ordered W0.5Mo0.5S2 in P-6m2 by DFT (r2SCAN) -> theoretical maximum gap around the Fermi energy 1.029 eV, theoretical ε(lowest unoccupied) − ε(highest occupied) 1.029 eV [measured: W0.5Mo0.5S2 (alloy, P63/mmc): band gap = 1.4 eV (photoluminescence at ambient conditions)]